Computed values

* tetragonal WO3 [#130]: r²SCAN cell length a 5.221 Å, c-axis length 7.946 Å, volumetric mass density 7.110 g/cm^3, average nearest-neighbor distance ⟨dNN⟩ 1.818 Å, minimum nearest-neighbour distance 1.739 Å; vs measured: a = 5.288, c = 7.863 Å (diffraction); WO3 (P21/c): density = 7.16 g/cm³
* A7 Sb (0001), 7.4 Å thin film: GGA-PBEsol E_surf 0.3 J/m^2
* GeBi2Te4, free-standing 2D crystal: GGA-PBE cell length a 4.366 Å, thickness t measured between outermost atomic centres 11.07 Å
* Fe3Co2Al [#123]: MACE-MPA-0 (machine-learned potential) bulk modulus B 165 GPa
* ordered PbS0.5Se0.25Te0.25 (100) [#12], 21.1 Å thin film: GGA-PBEsol EA 4.6 eV
* Re2AlB2 [#65], neutral vacancy on the B sublattice, 25-atom supercell, elemental reference states: PET-OMAD-S (machine-learned potential) formation energy -0.7 eV
* CsSnI2Cl [#123]: GGA-PBEsol Hill-averaged shear modulus GH 9.12 GPa, Young's modulus E in the Hill approximation 23.81 GPa, maximum zone-centre vibrational frequency of the computational cell 60.62 cm-1, Poisson's ratio (Hill) 0.305, longitudinal sound velocity vl (polycrystalline) 2.764 km s⁻¹, aggregate shear-wave velocity VS 1.463 km s⁻¹
* GeSi3C3Sn (11-20) [#156], 8.5 Å thin film: GGA-PBE density of states N(E) averaged over approximately EF ± 0.2 eV 0.301 states/eV per atom
* rock-salt PbSe [Fm-3m], (001) surface, 6.1 Å film: GGA-PBE (remark: doubtful: it includes the strain energy of another functional's geometry) E_surf 0.1 J/m^2
* ordered In0.6Ga0.4P0.6As0.4 [#160]: r²SCAN (remark: doubtful: it includes the strain energy of another functional's geometry) E_form -0.4 eV per atom
* GaAl4As5 [Cm], (010) surface, 8.0 Å film: r²SCAN E_surf 0.8 J/m^2
* PdZrWS6 [#8], Se-on-S substitution (site 3 of 6), site fraction 1/18: GGA-PBE density of states N(E) averaged over approximately EF ± 0.4 eV 0.203 states/eV per atom
* ordered GeTe0.5Se0.5 (11-20) [#160], 6.1 Å thin film: GGA-PBEsol average nearest-neighbor distance ⟨dNN⟩ 2.565 Å, geometric slab thickness excluding atomic radii 4.084 Å, minimum nearest-neighbour distance 2.348 Å
* NiCu2Al3 [P-3m1], (10-10) surface, 10.7 Å film: revPBE (remark: doubtful: it includes the strain energy of another functional's geometry) E_surf 1.2 J/m^2
* monoclinic TiO (010), 8.2 Å thin film: r²SCAN (remark: doubtful: it includes the strain energy of another functional's geometry) E_surf 1.3 J/m^2
* rock-salt YBi [Fm-3m], (001) surface, 6.3 Å film: GGA-PBE E_surf 0.5 J/m^2
* Ca4P2O (100) [#139], 9.0 Å thin film: r²SCAN IP 3.0 eV
* CdZn4S4Te [R3m], (010) surface, 8.0 Å film: GGA-PBE calculated smallest valence-to-conduction band gap at the same k-point 1.684 eV
* Mg2Ag [#139]: SevenNet-0 (machine-learned potential) cell volume per atom 20 Å^3/atom
* ordered Cd0.6Hg0.4S [#160], Bi-on-S substitution (site 1 of 5), Bi doping level: 5%: r²SCAN (remark: doubtful: the moment doesn't fit the electron count, so bands are partly filled on this k-mesh) total spin magnetic moment of the cell 0.778 Bohr magnetons, maximum atom-resolved spin moment 0.165 Bohr magnetons
* Ag (11-20) [#166], 7.2 Å thin film: WC density of states N(E) averaged over approximately EF ± 0.2 eV 0.245 states/eV per atom
* In6Al, (100)-oriented film, ~12 Å thick, outermost In replaced by Sn: GGA-PBEsol workfunction 3.9 eV
* wurtzite GaP (10-10), 13.4 Å thin film: GGA-PBE calculated E_gap 1.4 eV; vs measured: GaP (wurtzite, P63mc): band gap = 2.13 eV (nanostructure, 4 K)
* ordered Sc0.25Al0.75N [#25], Sn-on-Al substitution (site 2 of 2), site fraction 1/12: GGA-PBE (remark: doubtful) total spin magnetic moment of the cell 0.097 Bohr magnetons, maximum atom-resolved spin moment 0.008 Bohr magnetons